First-principles data

We ran PBE on La$_2$FeAlO$_6$ (R$\bar{3}$) and found that its DOS within ~0.2 eV of E$_F$ is 0.714 states/eV per atom and its spin polarization near the Fermi level is -32.28 %.
As measured, Au (Fm-3m) has a shear modulus of 28.5 GPa (fcc), a Young's modulus of 79 GPa (fcc, 293 K, annealed), a C11 of 192.44 GPa (single crystal, 296.5 K) and a C12 of 163 GPa (single crystal, 300 K). When Au (Fm-3m) is calculated with PBE, the DOS within ~0.2 eV of E$_F$ is 0.292 states/eV per atom, the average band velocity magnitude at E$_F$ is 13.24 10⁵ m/s, the VRH shear modulus G is 18.20 GPa, the Young's modulus (Voigt–Reuss–Hill average) is 52.32 GPa, the C$_{11}$ is 154.5 GPa and the C$_{12}$ is 133.1 GPa.
When MoP2 (C2/m) is calculated with PBE, the DOS within ~0.2 eV of E$_F$ is 0.248 states/eV per atom.
We ran PBEsol on PtPd2NiSi4 (Pm) (-1% uniaxial strain along [100]) and found that its DOS within ~0.2 eV of E$_F$ is 0.280 states/eV per atom, its E(ε) − E(0) is 0.976 meV per atom and its σ$_{uniaxial}$ (tensile > 0) is -2.211 GPa.